Computed values

Formula; Symmetry; System; Method; Result; experiment
KNaPH; P3m1; Rb incorporated on the K sublattice, 1 in 18; M08-SO; "theoretical largest eigenvalue gap in the neighborhood of the Fermi level 2.976 eV; theoretical ε(lowest unoccupied) − ε(highest occupied) 2.976 eV"; -
WMoTe4; -; Ta substituting for W in a sheet, 1 in 6; DFT-HSE06; workfunction 5.0 eV; -
scandium oxychloride; Pmmn; -; HSE06+D3; "unit-cell edge length a 3.463 Å; lattice constant b 3.952 Å; unit-cell edge length c 8.306 Å; mass density 2.817 g/cm^3; mean nearest-neighbor separation 2.218 Å; mean interlayer distance 8.306 Å"; a = 3.465, b = 3.955, c = 8.178 Å (on the paper's own axes)
La2ZnCd2Ga2; Cm; -; DFT-PBEsol; bulk elastic modulus 65 GPa; -